barium thulium sulfide BaTm2S4 (space group #62), (101) surface plane, outermost layer S, subsurface S, Tm, S and S, from the bulk band edges; HSE06 (remark: 4f levels left out); VBM depth below vacuum: 6.75 eV
intermetallic SrAgBi (space group #194), (10-12) surface plane, outermost layer AgBi, subsurface 2 Sr; r2SCAN+rVV10; outward shift δz of outer Ag atoms with respect to mid-slab: -0.85 Å; outward shift δz of outer Bi atoms with respect to mid-slab: 0.06 Å
intermetallic NiPt2Ag (space group #166), (10-11) surface plane, outermost layer half a plane of Ni, subsurface Pt; r2SCAN; surface energy per unit area: 1.76 J/m2
AsCdGeP (space group #9), O_{P} defect; r2SCAN with HSE06 band edges; ZPL energy for hole capture by the 0 charge state: 0.52 eV; relaxation energy for hole capture in charge state 0: 0.40 eV; avg. phonon energy (h⁺ capture at q = 0): 16 meV; lower limit of the Huang-Rhys parameter for hole capture at q = 0: 24.6; classical barrier height Eb for nonradiative h⁺ capture at q = 0: 0.01 eV
manganese niobium oxide Mn2Nb2O7 (space group #12), (010) surface plane, outermost layer Mn, subsurface 2 O; r2SCAN+U; outward shift δz of outer Mn atoms with respect to mid-slab: -0.23 Å
antifluorite Rb2Se (space group #225), (110) surface plane, outermost layer half a plane of Rb2Se, subsurface Rb2Se; r2SCAN+rVV10; energy of occupied surface states above the valence band maximum: 0.46 eV; isotropic surface stress f (tensile positive): 0.2 N/m
copper molybdenum selenide Cu2MoSe4 (space group #111), Mo_{i} defect; r2SCAN+rVV10 with HSE06 band edges; number of unpaired electrons (q = +1): 1; number of unpaired electrons (q = 0): 0.00
InAlAs2 (space group R3m), (01-18) surface, ending in As over InAlAs, from the bulk band edges; r2SCAN+rVV10; EA: 4.09 eV
zinc beryllium telluride Zn3BeTe4 (space group #121), Zn_{i} defect; r2SCAN+rVV10 with HSE06 band edges (remark: further charges may be stable); 300 K emission peak width (FWHM) for capture of a VBM hole by the 0 charge state: 0.31 eV
Ag2CdSe4Si (space group #121), V_{Cd} defect, growth conditions most conducive to defect formation; r2SCAN+rVV10 with HSE06 band edges (remark: further charges may be stable); charge-state +2 formation energy (EF at the VB maximum): 1.77 eV; charge-state 0 formation energy (EF at the VB maximum): 1.45 eV; charge-state -2 formation energy (EF at the VB maximum): 2.04 eV
MoxCr1−xP4 (x = 0.25) (space group #15), configurationally random alloy; r2SCAN; average magnitude of the local Cr spin moment (atomic spheres): 1.34 μB; average magnitude of the local Mo spin moment (atomic spheres): 0.21 μB
AlP3Si (space group #62); r2SCAN; average volume per atom: 17.8 Å3/atom; vs experiment: volume 17.61 Å³/atom (diffraction)
intermetallic BaIn (space group #63), (010) surface plane, outermost layer Ba, subsurface Ba and 2 In; r2SCAN; isotropic surface stress f (tensile positive): 0.6 N/m
CdC12N2H10Br2 (space group P-1), (01-1) surface, ending in H over Br; r2SCAN+rVV10; energy of occupied surface states above the valence band maximum: 0.29 eV; isotropic surface stress f (tensile positive): -0.1 N/m
Hf2Nb2C3 (space group C2/m); r2SCAN; N(EF) including spin-orbit coupling: 0.30 per eV per atom; cohesive energy with SOC: 7.65 eV/atom
lithium rhenium oxide LiReO4 (space group #2), (01-1) surface plane, outermost layer O, subsurface 2 O, from the bulk band edges; HSE06; EA: 3.26 eV
delafossite CuTaN2 (space group R-3m), (01-15) surface, ending in half a plane of Cu over TaN2, from the bulk band edges; r2SCAN; EA: 3.82 eV
intermetallic HoPtIn (space group #189), (0001) surface plane, outermost layer Ho3Pt, subsurface Pt2In3; r2SCAN; work function Φ: 3.12 eV
ScIn(PO4)2 (space group I-4m2), (100) surface, ending in 2 O over ScInP2O4; r2SCAN; outward shift δz of outer O atoms with respect to mid-slab: -0.01 Å
Zn(VxAl1−x)2O4 (x = 0.625) (space group #88), configurationally random alloy; r2SCAN+U; E_f: -2.57 eV/atom
strontium tungsten nitride Sr3WN4 (space group #31), W_{i} defect; r2SCAN with HSE06 band edges (remark: further charges may be stable); number of unpaired electrons (q = +4): 0.00; number of unpaired electrons (q = +2): 0.00; number of unpaired electrons (q = +1): 1; number of unpaired electrons (q = 0): 0.00
Ca3Ga2N4 (space group C2/c), Si on Ga's site; r2SCAN with HSE06 band edges; (1+/1-) defect level above the top of the valence band: 3.04 eV; (1+/1-) defect level below the bottom of the conduction band: 0.14 eV
intermetallic Mg3Mo2Al18 (space group #227), V_{Mg}[0] defect, Wyckoff 8a, (x, y, z) = (0.12, 0.12, 0.12), Mg-rich chemical potentials; r2SCAN; unrelaxed E_form: 0.06 eV; total magnetic moment change ΔM: 0.0 μB
barium hafnium oxide Ba2Hf3O8 (space group #12), O_{i} defect, growth conditions most conducive to defect formation; r2SCAN with HSE06 band edges (remark: further charges may be stable); formation energy with the Fermi level at midgap: 1.26 eV
sillimanite (Al2SiO5) (space group Pnma), P on Si's site; r2SCAN with HSE06 band edges; (1+/0) defect level above the top of the valence band: 5.36 eV; (1+/0) defect level below the bottom of the conduction band: 1.71 eV
pyrite N2Pt, (100) surface plane, outermost layer N, subsurface Pt, from the bulk band edges; r2SCAN; VBM depth below vacuum: 5.62 eV
Ba5SnTe6 (space group C2/m), Te on Sn's site; r2SCAN+rVV10 with HSE06 band edges (remark: further charges may be stable); spectral width of the emission at T = 300 K (e⁻ capture, initial q = -1): 0.41 eV
strontium rhodium germanide SrRh2Ge2 (space group #139), (103) surface plane, outermost layer Rh, subsurface Ge; r2SCAN; surface energy per unit area: 1.12 J/m2
IrSbTe (space group #198), Br_{Te} defect; r2SCAN with HSE06 band edges (remark: further charges may be stable); (1+/0) defect level above the top of the valence band: 1.23 eV; (1+/0) defect level below the bottom of the conduction band: 0.03 eV
Rb2C6O4Br2·2H2O (space group P21/c), (11-1) surface, ending in Br (out of BrH) over half a plane of Rb2O2, H (out of BrH) and OH; r2SCAN+rVV10; outward shift δz of outer Br atoms with respect to mid-slab: -0.01 Å
O3-NaS2Ti; r2SCAN; average volume per atom: 18.4 Å3/atom; vs experiment: volume 17.87 Å³/atom (diffraction)
ordered GaAs0.25P0.75 (space group #215), V_{Ga}[0] defect, Ga-rich conditions; r2SCAN; unrelaxed E_form: 4.71 eV